DFT results

lanthanum nickel silicide La2NiSi (R3m) | r²SCAN+SOC | volume 23.0 Å³/atom
La-Rh-Zn-In compound La2Rh4ZnIn5 (Cmmm) | DFT-PBEsol | volume 20.5 Å³/atom
titanium tantalum vanadium carbide TiTa2VC2 (Pm) | r²SCAN+SOC | volume 12.8 Å³/atom
magnesium lanthanum zinc germanide MgLaZn2Ge2 (P-3m1) | DFT-r2SCAN | volume 19.9 Å³/atom
Rb3BAs2 (C2/c), at 1.5 GPa | DFT (LDA) | volume 29.7 Å³/atom; vs experiment: Rb3BAs2 (C2/c) at ambient pressure: volume 34.62 Å³/atom (diffraction)
white tin (elemental tin), +1.5% [110] uniaxial strain | DFT-PBEsol | volume 27.0 Å³/atom; vs experiment: unstrained Sn (I41/amd): volume 27.05 Å³/atom (diffraction)
GaAl3N3P (Cm) | DFT-HSE06 | volume 12.8 Å³/atom
Ba-Ir-Cu compound BaIr2Cu (Cm) | DFT-HSE06 | volume 22.6 Å³/atom
Al5P2As2Sb (R3m) | HSEsol | volume 22.7 Å³/atom
barium gold silicide Ba2AuSi (R3m) | DFT-r2SCAN | volume 39.6 Å³/atom
Ge2As2Te5 (P-3m1), -2.25% [11-20] uniaxial strain | vdW-DF-cx | volume 26.8 Å³/atom
tin lead telluride Sn3PbTe4 (Pm-3m) | DFT-PBEsol | volume 31.6 Å³/atom
yttrium gallium hydride YGaH6 (R-3m) | DFT-r2SCAN | volume 8.5 Å³/atom
Zr-Rh-Bi compound ZrRhBi (F-43m), ε_biax = +2% in the (001) plane | DFT-PBEsol | volume 21.9 Å³/atom
Ru-Cu-Zn-Sn compound RuCuZnSn (F-43m) | HSEsol | volume 14.5 Å³/atom
A15 AuV3, ε_biax = +1.6% in the (110) plane | r²SCAN+SOC | volume 14.4 Å³/atom; vs experiment: unstrained AuV3 (Pm-3m): volume 15.57 Å³/atom (diffraction)